Calculated properties

## rhombohedral AsGa2N (space group No. 160)
DFT-PBEsol results
length of lattice vector a: 3.576 angstrom
unit-cell edge length c: 18.06 angstrom

## KAu4SnGe (space group Ima2)
DFT-PBE results
remark: doubtful: the cell and its end members may not have kept one structure
mixing energy relative to KAu4Sn2 and KAu4Ge2 in the I4/mcm structure: 4.322 meV/atom

## GeSnO4 (space group Cmmm)
TPSS results
remark: doubtful: it includes the strain energy of another functional's geometry
ΔH_f: -1.68 eV/atom

## trigonal Hf4N6NbZr (space group No. 156)
DFT (r2SCAN) results
length of lattice vector a: 3.184 angstrom
unit-cell edge length c: 15.67 angstrom

## monoclinic InSe (space group C2/m), sheet, 4 layers
PBE+D3 results
conduction band minimum below the vacuum level: 4.15 eV
measured: InSe (layered, R3m): electron affinity = 4.45 eV (few layers)

## NiAs-type IrSn (space group P63/mmc), (10-10) surface, 13.8 Å film
DFT-PBEsol results
γ_surf: 1.37 J/m2

## tetradymite-type Sb2SeTe2, freestanding sheet, 3L
hybrid DFT (HSE06) results
ionization potential (IP): 4.76 eV

## TaZrTe2S2 (space group P2/m)
r2SCAN+rVV10 results
remark: doubtful: it includes the strain energy of another functional's geometry
ΔH_f: -1.07 eV/atom

## W2MoCrN4 (space group P-3m1), neutral W vacancy, 32-atom cell, from the pure elements
DFT (r2SCAN) results
remark: doubtful
ΔE_f: -1.27 eV

## hexagonal ordered Sn0.25Ge0.75 (space group No. 186), neutral Ge vacancy defect (v_{Ge}) (next to 3 Ge and 1 Sn), Ge-rich limit, 32-atom supercell
SevenNet-0 (machine-learned potential) results
ΔE_f: 1.08 eV

## hexagonal diamond Si (space group P63/mmc)
DFT-PBEsol results
atomic volume: 20.1 Å3/atom
measured: Si (Fd-3m): volume = 20.02 Å³/atom (300 K, diffraction)

## CoNiGeSi (space group Pmc21), (010) surface, 11.8 Å film
DFT-PBE results
WF: 4.28 eV

## trigonal AlAsGa2P2 (space group No. 156)
HSE06@PBE results
theoretical lowest direct bandgap: 1.885 eV

## monoclinic LiScTe4 (space group No. 14)
DFT (LDA) results
theoretical HOMO-LUMO gap: 0.000 eV

## orthorhombic ordered Mg0.8Zn0.2O (space group No. 71)
SevenNet-l3i5 (machine-learned potential) results
remark: without LO-TO splitting
highest optical phonon frequency at Γ: 583 1/cm

## α-PtO2 (space group P-3m1)
WC results
remark: doubtful: it includes the strain energy of another functional's geometry
ΔH_f: -0.55 eV/atom
measured: PtO2 (phase not stated): formation enthalpy = -133.3 kJ/mol

## rhombohedral BiGeSbTe4 (space group No. 160), freestanding sheet, 1-layer
DFT (LDA) results
remark: doubtful
conduction band minimum below the vacuum level: 4.98 eV

## orthorhombic Si8Ti5V3 (space group No. 65), neutral Si vacancy defect (Va_{Si}) (next to 4 Si, 6 Ti and 2 V), calculated in a cell of 32 atoms
DFT (r2SCAN) results
mean radial displacement of the defect's first coordination shell (positive outward): -0.013 angstrom
displacement d_max of the most displaced host atom: 0.089 angstrom

## trigonal ordered Ge0.75Si0.25 (space group No. 156), neutral Cu interstitial (Cu_{i}), Ge-rich limit, 36-atom supercell
PET-OMat-S (machine-learned potential) results
ΔE_f: 1.35 eV

## ZrO2 (space group P42/nmc), neutral Zr interstitial, 24-atom cell, Zr-rich
rev-vdW-DF2 results
remark: doubtful: it includes the strain energy of another functional's geometry
ΔE_f: 2.90 eV

## trigonal AgIn3Ni (space group No. 156), (11-20) surface plane, slab thickness = 4.6 Å
DFT-PBE results
WF: 4.11 eV

## Bi2O3 (space group P-421c), (001) surface, 8.3 Å film
DFT-PBEsol results
avg. NN distance r_NN: 2.137 angstrom
z_max − z_min of the slab's atomic positions: 7.814 angstrom
closest atom–atom distance: 2.075 angstrom

## tetragonal Ag3CuHf2Sc2 (space group No. 107)
DFT-PBEsol results
atomic volume: 18.5 Å3/atom

## GaAlO3 (space group Cm), neutral O interstitial, 30-atom cell, from the pure elements
SevenNet-0 (machine-learned potential) results
ΔE_f: 2.12 eV

## monoclinic CoMoS2Se2 (space group No. 8), freestanding sheet, 1-layer
DFT-PBE results
remark: doubtful: it includes the strain energy of another functional's geometry
ΔH_f: -0.38 eV/atom

## MnPtS4 (space group P2/m), sheet, 1 layer
DFT (LDA) results
ionization potential (IP): 6.28 eV

## orthorhombic Ag5Mg2 (space group No. 71), Au substituting for Mg (Au_{Mg}), doped with 25% gold
PW91 results
density of states within about 0.4 eV of the Fermi energy: 0.282 states/eV per atom

## Li2BaMgP2O8 (space group P-3)
DFT (r2SCAN) results
remark: doubtful: it includes the strain energy of another functional's geometry
ΔH_f: -2.90 eV/atom

## O3-NaO2Ti, neutral Ti vacancy defect (v_{Ti}), 28-atom supercell, referenced to the pure elements
DFT (r2SCAN) results
remark: doubtful: it includes the strain energy of another functional's geometry
ΔE_f: 1.29 eV

## Rh (space group Fm-3m)
SevenNet-0 (machine-learned potential) results
atomic volume: 14.3 Å3/atom
measured: volume = 13.75 Å³/atom (diffraction)

## monoclinic As5Ga4In2P (space group No. 6)
DFT (LDA) results
remark: doubtful: the gap is so narrow that the bands may be crossed or inverted
theoretical E_g: 0.14 eV

## Heusler Co2MnSi, (110) surface plane, slab thickness = 5.9 Å
DFT-PBEsol results
WF: 4.84 eV